At the r²SCAN0 level, Pb₂Nb₂O₃(SeO₃)₄ (C2/c) shows an atomic volume of 15.5 Å³ per atom. In the lab, it shows a volume of 15.45 Å³/atom (293 K, diffraction). At the DFT-r2SCAN level, YAB (YAl3(BO3)4) (R32) shows an incompressibility of 205 GPa.